{"formula": "monoclinic RbCaVI2Cl4", "sg": "C2, no. 5", "case": "FM state", "xc": "PBEsol", "magnetization M [μB per atom]": 0.22}
{"formula": "monoclinic ruthenium oxide (RuO4)", "sg": "C2/c, no. 15", "case": "under biaxial strain of -1% in the (001) plane", "xc": "rev-vdW-DF2", "calculated energy band gap [eV]": 2.31}
{"formula": "NbPt3", "sg": "Pm-3m", "case": "+1.5% uniaxial strain along [001]", "measured": "unstrained NbPt3 (P21/m): volume 15.35 Å³/atom (diffraction)", "xc": "SOGGA", "average volume per atom [Å³ per atom]": 15.3}
{"formula": "cubic calcium hafnium sulfide (Ca6HfS8)", "sg": "Fm-3m, no. 225", "xc": "OFR2", "CBM effective mass [m_0]": 0.58}
{"formula": "orthorhombic strontium calcium zinc phosphide (SrCaZnP2)", "sg": "Cmc21, no. 36", "xc": "PET-OMat-S+D3(BJ) (machine-learned potential)", "average volume per atom [Å³ per atom]": 22.5}
{"formula": "trigonal Ta-Co-Cu compound Ta3Co3Cu4", "sg": "P3m1, no. 156", "xc": "PBEsol", "average volume per atom [Å³ per atom]": 13.4}
{"formula": "Rb2HgRuF6", "sg": "Fm-3m", "xc": "PBEsol", "heat of formation [eV per atom]": -1.96}
{"formula": "fcc Li", "xc": "HSE06", "DOS within ~0.2 eV of E_F [states/eV per atom]": 0.415, "average electron speed at the Fermi level [10⁵ m/s]": 9.631, "structural energy difference ΔE relative to the bcc phase [meV/atom]": -7.10}
{"formula": "hexagonal Pd-Cu compound PdCu15", "sg": "P-6m2, no. 187", "xc": "r²SCAN", "volumetric mass density [g/cm3]": 9.382, "average nearest-neighbor distance [Å]": 2.527, "a-axis lattice constant [Å]": 5.095, "length of lattice vector c [Å]": 8.343, "average distance from the Pd site to its 12 nearest neighbors [Å]": 2.571}
{"formula": "GeSi5", "sg": "P3m1", "case": "on the lattice of SnSi5", "xc": "r²SCAN", "average nearest-neighbor distance [Å]": 2.430, "average distance from the Ge site to its 4 nearest neighbors [Å]": 2.453}
{"formula": "orthorhombic BiSbO2Se", "sg": "Cmmm, no. 65", "case": "under biaxial strain of -0.75% in the (001) plane", "xc": "r²SCAN", "average volume per atom [Å³ per atom]": 17.7}
{"formula": "rhombohedral cobalt chromium fluoride (CoCrF6)", "sg": "R-3, no. 148", "xc": "PBEsol", "average volume per atom [Å³ per atom]": 11.5}
{"formula": "orthorhombic Mg-Al-Sn compound Mg3AlSn4", "sg": "Pmmm, no. 47", "xc": "r²SCAN", "volumetric mass density [g/cm3]": 5.180, "average nearest-neighbor distance [Å]": 3.120, "a-axis lattice constant [Å]": 4.232, "lattice constant b [Å]": 4.585, "length of lattice vector c [Å]": 9.495, "average distance from the Al site to its 12 nearest neighbors [Å]": 3.185}
{"formula": "tetragonal Ba4Zn6TlCdSn8", "sg": "I-42m, no. 121", "xc": "PET-OMat-S (machine-learned potential)", "remark": "without LO-TO splitting", "highest optical phonon frequency at Γ [1/cm]": 171}
{"formula": "orthorhombic titanium vanadium boride (TiVB2)", "sg": "Pmc21, no. 26", "case": "10 GPa", "xc": "PBEsol", "average volume per atom [Å³ per atom]": 9.3}
{"formula": "monoclinic C10H6In2F4N4", "sg": "C2/m, no. 12", "xc": "r2SCAN+D3(BJ)", "calculated energy band gap [eV]": 3.49}
{"formula": "tetragonal La-Cd-In-Al compound LaCdIn2Al4", "sg": "P4/mmm, no. 123", "case": "uniaxial ε_[110] = +3%, ε_⊥ = 0", "xc": "PBEsol", "DOS within ~0.2 eV of E_F [states/eV per atom]": 0.376, "strain energy per atom [meV/atom]": 4.339, "axial stress under uniaxial loading (tensile positive) [GPa]": 2.050}
{"formula": "monoclinic Sr2SiCN4", "sg": "C2/m, no. 12", "xc": "PBEsol", "transverse acoustic velocity v_T in polycrystalline form [km/s]": 2.299, "elastic Debye temperature θ_D [K]": 294.6}
{"formula": "rhombohedral copper oxide (CuO)", "sg": "R3m, no. 160", "case": "under biaxial strain of +2.4% in the (0001) plane", "xc": "WC", "DOS within ~0.2 eV of E_F [states/eV per atom]": 1.257}
{"formula": "triclinic C6H11NO5", "sg": "P1, no. 1", "case": "uniaxially strained by +0.5% along [010]", "xc": "r2SCAN+D3(BJ)", "strain energy per atom [meV/atom]": 0.027, "axial stress under uniaxial loading (tensile positive) [GPa]": 0.223}
{"formula": "Mn2Co3PtNi2", "sg": "Pmm2", "xc": "PBEsol", "DOS within ~0.2 eV of E_F [states/eV per atom]": 1.436, "spin polarisation of the electronic states near the Fermi level [%]": 47.83, "isotropic shear modulus μ (Hill approximation) [GPa]": 124.4, "polycrystalline Young's modulus (Hill) [GPa]": 317.5, "max. atomic spin moment m_s [μ_B]": 2.602, "Poisson's ratio (Voigt–Reuss–Hill average)": 0.276}
{"formula": "rhombohedral W3Ti2Si2C7", "sg": "R3m, no. 160", "xc": "PET-OMat-S (machine-learned potential)", "isotropic shear modulus μ (Hill approximation) [GPa]": 50.78, "polycrystalline Young's modulus (Hill) [GPa]": 140.1, "elastic tensor component C11 [GPa]": 275.6, "elastic tensor component C12 [GPa]": 131.4, "elastic tensor component C13 [GPa]": 148.1, "elastic tensor component C33 [GPa]": 366.3}
{"formula": "Al7PSb6", "sg": "I-4m2", "xc": "CAM-B3LYP", "remark": "doubtful: the k-mesh, or the interpolation on it, may be too coarse", "calculated energy band gap [eV]": 5.98}
{"formula": "LuZnGe", "sg": "P63/mmc", "xc": "PBEsol", "average volume per atom [Å³ per atom]": 18.2}
{"formula": "monoclinic chromium zirconium titanium nitride (Cr2ZrTiN4)", "sg": "C2/m, no. 12", "case": "all spins aligned parallel", "xc": "r2SCAN-L", "magnetization M [μB per atom]": 0.50}
{"formula": "rhombohedral Ti2SiN", "sg": "R-3m, no. 166", "case": "using the Ti2GeN cell parameters", "xc": "PBEsol+DMFT", "largest lasting magnetic moment of any d shell in the paramagnetic regime [μ_B]": 0.141, "largest equal-time local magnetic moment of any d shell [μ_B]": 1.558, "quasiparticle mass enhancement 1/Z": 1.198}
{"formula": "orthorhombic Fr-Rb-Cu compound Fr3RbCu4", "sg": "Pmmm, no. 47", "xc": "r²SCAN", "isotropic shear modulus μ (Hill approximation) [GPa]": 6.23, "polycrystalline Young's modulus (Hill) [GPa]": 15.30, "Poisson's ratio (Voigt–Reuss–Hill average)": 0.228, "longitudinal wave velocity of the polycrystalline aggregate [km/s]": 1.839, "transverse acoustic velocity v_T in polycrystalline form [km/s]": 1.092, "elastic Debye temperature θ_D [K]": 105.2}
{"formula": "trigonal Sn5SiGe6", "sg": "P3m1, no. 156", "case": "under biaxial strain of -2% in the (0001) plane", "xc": "PBEsol", "calculated energy band gap [eV]": 0.00}
{"formula": "cubic Ti-Ir-Bi compound Ti6IrBi", "sg": "Pm-3, no. 200", "case": "3 GPa", "xc": "HSE06", "average volume per atom [Å³ per atom]": 16.5}
{"formula": "orthorhombic hafnium zirconium vanadium nitride (HfZrV6N8)", "sg": "Fmmm, no. 69", "xc": "GFN1-xTB (tight binding)", "average volume per atom [Å³ per atom]": 8.7}
{"formula": "Be2HgZnSeTe3", "sg": "Pmm2", "xc": "r²SCAN", "isotropic shear modulus μ (Hill approximation) [GPa]": 28.17, "polycrystalline Young's modulus (Hill) [GPa]": 72.15, "Poisson's ratio (Voigt–Reuss–Hill average)": 0.281, "longitudinal wave velocity of the polycrystalline aggregate [km/s]": 3.904, "transverse acoustic velocity v_T in polycrystalline form [km/s]": 2.155}
{"formula": "Ag2HfWO6", "sg": "R3", "xc": "M06-HF", "calculated energy band gap [eV]": 10.65}